* LaSc7In8F48 (R-3): r2SCAN0 heat of formation -3.65 eV per atom
* TaBN (P-3m1): r2SCAN+D4 heat of formation -0.68 eV per atom
* Ba4SiTe2 (I-42d): r2SCAN heat of formation -1.38 eV per atom
* Y5Ge3C (P63/mcm): r2SCAN heat of formation -0.86 eV per atom
* CsZr4N5 (Cmmm): r2SCAN+rVV10 heat of formation -1.54 eV per atom
* Ga5V4O16(PO4)·H2O (P1): r2SCAN heat of formation -2.17 eV per atom
* BaLa2GeSe2 (Pmma): r2SCAN+rVV10 heat of formation -1.88 eV per atom
* RbTlCa6Nb16O32 (P2): r2SCAN heat of formation -2.79 eV per atom
* FeB4O7 (Fdd2): r2SCAN+U heat of formation -2.44 eV per atom
* delafossite CuFeO2 (R-3m): r2SCAN+U heat of formation -1.26 eV per atom [measured: formation enthalpy = -512.9 kJ/mol (298 K, Kubaschewski's thermochemical tables)]
* Na2CN2 (C2/m): r2SCAN heat of formation -0.58 eV per atom
* Ti3Tc2Cd (P4/mmm): r2SCAN heat of formation -0.42 eV per atom
* Bi4Ge2Te5 (R-3m): r2SCAN+D4 heat of formation -0.12 eV per atom
* PdCu4AuSb (I4/mmm): r2SCAN heat of formation -0.10 eV per atom
* Sc7In3S12 (Cm): r2SCAN+rVV10 heat of formation -1.82 eV per atom
* Mg3Pd13Si2 (P4/mmm): PBEsol heat of formation -0.57 eV per atom
* DySe2 (P4/nmm): r2SCAN heat of formation -1.80 eV per atom
* Ag3Hg(AsO4)Te (P213): r2SCAN heat of formation -0.65 eV per atom
* Li2Ca11Mg21Ge2O36 (P3m1): PBE0 heat of formation -2.65 eV per atom
* PrMnNi4 (Cmmm): r2SCAN heat of formation -0.25 eV per atom
* Sc2Hf3Sb3 (Cmcm): r2SCAN heat of formation -0.64 eV per atom
* iridarsenite (IrAs2) (P21/c): r2SCAN+rVV10 heat of formation -0.57 eV per atom
* Cu16Zn8Sn8PTe7Se23Br (Cm): HSEsol heat of formation -0.45 eV per atom
* Be2Ge2As3P (C2): r2SCAN heat of formation -0.27 eV per atom